DFT results

Cs2PtI6 in I4mm, #107
functional: HSE06 with spin-orbit coupling
theoretical band gap Eg: 0.57 eV
experiment: Cs2PtI6 (Fm-3m): optical gap 1.3 eV (powder, UV-vis-NIR with integrating sphere)